According to r2SCAN meta-GGA, GdZnTl (10-11) in P6$_{3}$/mmc (terminated by a half layer of Gd over Zn) has a WF of 3.28 eV.

At the r2SCAN meta-GGA level, baddeleyite-type tantalum oxynitride (001) (terminated by N over O) shows an occupied surface-state energy referenced to the valence band top of 0.14 eV and a direction-averaged surface stress (tensile positive) of 3.5 N/m.

According to r2SCAN+U, AgMgNiF$_{6}$ (010) in C2/c (terminated by Mg over 2 F and NiF$_{2}$) has a surface energy of 0.65 J/m2.

At the r2SCAN meta-GGA level, PrOs$_{4}$B$_{4}$ (110) in P4$_{2}$/n (terminated by a half layer of Pr over B) shows a surface energy of 2.25 J/m2.

According to HSE06 hybrid DFT, the (110) surface of double perovskite Ba2MnMoO6 in Fm-3m (ending in 2 O over Ba2MnMoO2, from the bulk band edges) has an electron affinity (EA) of 3.28 eV.

According to r2SCAN with HSE06 band edges, a Dy dopant on a Cu site in CuZn2AlS4 in I-42m, tetragonal (at the allowed chemical potentials that minimize its formation energy) (remark: further charges may be stable) has a ΔH$_{f}$ (E$_{F}$ = E$_{VBM}$ + E$_{g}$/2) of 3.00 eV.

At the r2SCAN meta-GGA level, gadolinium nickelate in Pnma shows a magnetic moment per atom of 1.60 μ_B/atom. When it is measured, the saturation moment per atom is 1.5 μB (powder, in a saturating field, 2 K, magnetization to 14 T).

According to r2SCAN meta-GGA, TmAl$_{2}$ (110) in Fd-3m (terminated by a half layer of Al over TmAl) has a surface energy of 1.49 J/m2.